Computed values

BaO$_{6}$PbSn$_{2}$ in Amm2 was studied in MACE-MPA-0+D3(BJ) (machine-learned potential), where its mean atomic volume equals 14.2 A^3/atom.
hexagonal Na3P in P63/mmc was studied in PBEsol, where its mean atomic volume equals 23.0 A^3/atom. Measurements on it find a volume of 23.32 Å³/atom (165 K, diffraction).
ordered Zn$_{0.5}$Cd$_{0.5}$Se$_{0.5}$Te$_{0.5}$ in P3m1 was studied in Stillinger-Weber (force field), where its mean atomic volume equals 28.0 A^3/atom.
Within SevenNet-0 (machine-learned potential), C$_{3}$Ge$_{2}$Si$_{5}$ in I-4m2 ((001) biaxial strain, ε = +1.5%) (remark: doubtful: it relaxed to a cell whose proportions differ from the given one's by over 8%) is found to have a mean atomic volume of 14.2 A^3/atom.
Within LDA, HfMn2 in P63/mmc is found to have a mean atomic volume of 13.1 A^3/atom. Experiment gives it a volume of 14.79 Å³/atom (diffraction).
Within PBE, ordered Mg$_{0.5}$Cd$_{0.25}$Zn$_{0.25}$O in P4/mmm (uniaxial [110] strain of +1%) is found to have a mean atomic volume of 11.1 A^3/atom.
Within PBE, Ba$_{2}$O$_{6}$SnTi in Pmm2 (uniaxial [001] strain of +0.5%) is found to have a mean atomic volume of 14.0 A^3/atom.
S$_{8}$Sn$_{3}$W in Imm2 was studied in PBE+D3(BJ), where its mean atomic volume equals 21.2 A^3/atom.
Within SevenNet-0 (machine-learned potential), CaMgCrO4 in Fmm2 (remark: not the ground state) is found to have a mean atomic volume of 11.5 A^3/atom.
AgHfSeTe in R3m (at 8 GPa) was studied in PBE, where its mean atomic volume equals 21.9 A^3/atom.
Within PBE, MnFePtCo in P4mm is found to have a mean atomic volume of 13.2 A^3/atom.
Al$_{4}$TaTi in Amm2 ((010) biaxial strain, ε = -2%) was studied in PBE, where its mean atomic volume equals 15.6 A^3/atom.
D022-Ga$_{3}$Ti in I4/mmm ((100) biaxial strain, ε = +0.8%) was studied in PBEsol, where its mean atomic volume equals 15.3 A^3/atom. As measured, unstrained Ga3Ti (I4/mmm) has a volume of 15.75 Å³/atom (diffraction).
Si$_{5}$Sn in C2/m ((100) biaxial strain, ε = -3%) was studied in PET-MAD-S 1.6 (machine-learned potential), where its mean atomic volume equals 21.4 A^3/atom.
Fe$_{2}$Ni$_{2}$O in Cmmm (uniaxial [001] strain of +1.5%) was studied in PBEsol, where its mean atomic volume equals 10.6 A^3/atom.
wurtzite SiGe in P63mc was studied in PBE, where its mean atomic volume equals 22.1 A^3/atom.
Within PBE, AsBaY in I4/mmm ((110) biaxial strain, ε = -1%) is found to have a mean atomic volume of 28.7 A^3/atom.
CuInSe2 in P-4m2 (+3% uniaxial strain along [001]) was studied in PET-OMat-S (machine-learned potential), where its mean atomic volume equals 25.5 A^3/atom. Measurements on unstrained CuInSe2 (I-42d) find a volume of 24.24 Å³/atom (diffraction).
CHfN$_{2}$Ti$_{2}$ in I4/mmm was studied in SevenNet-l3i5 (machine-learned potential), where its mean atomic volume equals 10.7 A^3/atom.
Within PBE, Mg$_{2}$SSe$_{5}$Zn$_{4}$ in P3m1 is found to have a mean atomic volume of 24.1 A^3/atom.
S$_{2}$Se$_{2}$TaW in P3m1 was studied in PBE+D3(BJ), where its mean atomic volume equals 19.3 A^3/atom.
Within SevenNet-l3i5 (machine-learned potential), VNbO4 in Cmmm is found to have a mean atomic volume of 11.6 A^3/atom.
Within LDA, half-Heusler BiNiSc in F-43m is found to have a mean atomic volume of 19.0 A^3/atom.
Cu2InAlO4 in P-3m1 was studied in SevenNet-l3i5+D3(BJ) (machine-learned potential), where its mean atomic volume equals 11.9 A^3/atom.
Within GFN1-xTB (tight binding), hexagonal close-packed ruthenium metal is found to have a mean atomic volume of 14.1 A^3/atom. In the lab, Ru (P63/mmc) shows a volume of 13.55 Å³/atom (diffraction).
Within CHGNet 0.3.0 (machine-learned potential), F$_{6}$MnNaV in P4$_{2}$nm is found to have a mean atomic volume of 13.5 A^3/atom.
Within LDA, AlAs$_{7}$In$_{6}$ in I-4m2 is found to have a mean atomic volume of 26.7 A^3/atom.
Within r²SCAN, ordered W$_{0.5}$Mo$_{0.5}$Al$_{5}$ in P312 (uniaxial [1-100] strain of +1.5%) is found to have a mean atomic volume of 15.2 A^3/atom.
In2B4N3P3 in Amm2 was studied in PET-OMAD-S+D3(BJ) (machine-learned potential), where its mean atomic volume equals 14.2 A^3/atom.
Cr$_{4}$HgO$_{7}$ in C2/c was studied in PBE+U, where its mean atomic volume equals 14.5 A^3/atom.
Li2Ag4S3 in P-3m1 was studied in LDA, where its mean atomic volume equals 16.7 A^3/atom.
ordered Ta$_{0.5}$Nb$_{0.5}$As$_{0.5}$P$_{0.5}$ in Imm2 (uniaxial [100] strain of -1%) was studied in PET-OMat-S (machine-learned potential), where its mean atomic volume equals 16.8 A^3/atom.